DFT results

O8Ru3Ti (Immm) was studied in r2SCAN meta-GGA, where its cell parameter a equals 5.883 Å, its b-axis lattice constant equals 6.537 Å, its c equals 6.540 Å, its density ρ equals 6.326 g/cm^3 and its nearest-neighbor distance averaged over all atoms equals 1.929 Å.
PMCA Cu2S4SnZn (-2.4% (001) biaxial strain) was studied in r2SCAN meta-GGA, where its cell parameter a equals 5.276 Å, its c equals 5.584 Å, its density ρ equals 4.694 g/cm^3, its nearest-neighbor distance averaged over all atoms equals 2.308 Å, its minimum first-shell distance around Sn equals 2.430 Å and its longest Sn–neighbour distance in the first coordination sphere equals 2.430 Å. In experiments on unstrained Cu2S4SnZn (tetragonal), the density is 4.49 g/cm³ (directly measured).
Within r2SCAN meta-GGA, zinc-blende SeZn (under an applied pressure of 1 GPa) is found to have a cell parameter a of 5.638 Å, a density ρ of 5.351 g/cm^3, a nearest-neighbor distance averaged over all atoms of 2.441 Å, a minimum first-shell distance around Se of 2.441 Å, a longest Se–neighbour distance in the first coordination sphere of 2.441 Å and a volume strain ε_V of -1.466 %. As measured, SeZn (F-43m) at ambient pressure has a density of 5.2 g/cm³. As measured, SeZn (zinc blende, F-43m) at ambient pressure has a = 5.667 Å (300 K).
MgTlBiCl6 (P312) (-2.4% biaxial strain in the (11-20) plane) was studied in r2SCAN meta-GGA, where its cell parameter a equals 6.752 Å, its c equals 6.777 Å, its density ρ equals 3.942 g/cm^3, its nearest-neighbor distance averaged over all atoms equals 2.611 Å, its minimum first-shell distance around Bi equals 2.702 Å and its longest Bi–neighbour distance in the first coordination sphere equals 2.733 Å.
ordered Ba0.25Ca0.75Ge2 (R32) ([0001] axis strained uniaxially by -4.5%) was studied in r2SCAN meta-GGA, where its cell parameter a equals 9.646 Å, its c equals 10.77 Å, its density ρ equals 4.813 g/cm^3, its nearest-neighbor distance averaged over all atoms equals 2.692 Å, its minimum first-shell distance around Ge equals 2.474 Å and its longest Ge–neighbour distance in the first coordination sphere equals 2.496 Å.
Within r2SCAN meta-GGA, Al2NP (P3m1) is found to have a cell parameter a of 3.473 Å, a c of 17.17 Å, a density ρ of 2.747 g/cm^3, a nearest-neighbor distance averaged over all atoms of 2.033 Å, a minimum first-shell distance around P of 2.240 Å and a longest P–neighbour distance in the first coordination sphere of 2.366 Å.
ordered In0.25Ga0.25Al0.5P (P-42m) ([001] axis strained uniaxially by +1.6%) was studied in r2SCAN meta-GGA, where its cell parameter a equals 5.551 Å, its c equals 5.643 Å, its density ρ equals 3.460 g/cm^3, its nearest-neighbor distance averaged over all atoms equals 2.401 Å, its minimum first-shell distance around In equals 2.520 Å and its longest In–neighbour distance in the first coordination sphere equals 2.520 Å.
CaZrN2 (R-3m) (at 8 GPa) was studied in r2SCAN meta-GGA, where its cell parameter a equals 3.270 Å, its c equals 16.57 Å, its density ρ equals 5.173 g/cm^3, its nearest-neighbor distance averaged over all atoms equals 2.289 Å, its minimum first-shell distance around N equals 2.235 Å and its longest N–neighbour distance in the first coordination sphere equals 2.452 Å.
Within r2SCAN meta-GGA, Ba3As2P4N8O6 (P-1) is found to have a cell parameter a of 6.397 Å, a b-axis lattice constant of 7.497 Å, a c of 7.528 Å, a density ρ of 4.702 g/cm^3, a nearest-neighbor distance averaged over all atoms of 1.754 Å and a minimum first-shell distance around Ba of 2.753 Å.
Ir5Ni (P4/mmm) was studied in r2SCAN meta-GGA, where its cell parameter a equals 2.710 Å, its c equals 11.12 Å, its density ρ equals 20.74 g/cm^3, its nearest-neighbor distance averaged over all atoms equals 2.641 Å and its mean Ni–neighbor distance (12 nearest neighbors) equals 2.624 Å.
CdAl4As4S (R3m) was studied in r2SCAN meta-GGA, where its cell parameter a equals 4.028 Å, its c equals 49.66 Å, its density ρ equals 3.941 g/cm^3, its nearest-neighbor distance averaged over all atoms equals 2.432 Å, its minimum first-shell distance around Cd equals 2.576 Å and its longest Cd–neighbour distance in the first coordination sphere equals 2.584 Å.
NaBa2AgBr6 (R3) was studied in r2SCAN meta-GGA, where its cell parameter a equals 7.785 Å, its c equals 19.91 Å, its density ρ equals 4.218 g/cm^3, its nearest-neighbor distance averaged over all atoms equals 2.943 Å, its minimum first-shell distance around Ag equals 2.856 Å and its longest Ag–neighbour distance in the first coordination sphere equals 2.951 Å.
Within HSE06+D3, epsilon-InSe ([0001] axis strained uniaxially by -1%) is found to have a cell parameter a of 4.033 Å, a c of 16.95 Å, a density ρ of 5.391 g/cm^3, a nearest-neighbor distance averaged over all atoms of 2.640 Å, a minimum first-shell distance around Se of 2.639 Å and a longest Se–neighbour distance in the first coordination sphere of 2.640 Å. Measurements on unstrained InSe (P-6m2) find a = 4.005, c = 16.64 Å (X-ray diffraction). Measurements on unstrained InSe (rhombohedral, R3m) find a density of 5.59 g/cm³.
ordered W0.5Mo0.5S1.75Se0.25 (P3m1) (+0.75% (0001) biaxial strain) was studied in r2SCAN+D3(BJ), where its cell parameter a equals 3.207 Å, its c equals 24.86 Å, its density ρ equals 6.471 g/cm^3, its nearest-neighbor distance averaged over all atoms equals 2.419 Å, its minimum first-shell distance around Mo equals 2.401 Å and its longest Mo–neighbour distance in the first coordination sphere equals 2.513 Å.
Within r2SCAN meta-GGA, reidite (O4SiZr) is found to have a cell parameter a of 4.739 Å, a c of 10.53 Å, a density ρ of 5.147 g/cm^3, a nearest-neighbor distance averaged over all atoms of 1.732 Å, a minimum first-shell distance around Zr of 2.148 Å and a longest Zr–neighbour distance in the first coordination sphere of 2.273 Å. As measured, O4SiZr (I41/a) has a = 4.73, c = 10.48 Å (scheelite type) and a density of 5.16 g/cm³ (reidite, scheelite type).
ScAsS2 (P1) was studied in DFT (PBEsol), where its cell parameter a equals 3.687 Å, its b-axis lattice constant equals 6.406 Å, its c equals 8.005 Å, its density ρ equals 3.346 g/cm^3 and its nearest-neighbor distance averaged over all atoms equals 2.401 Å.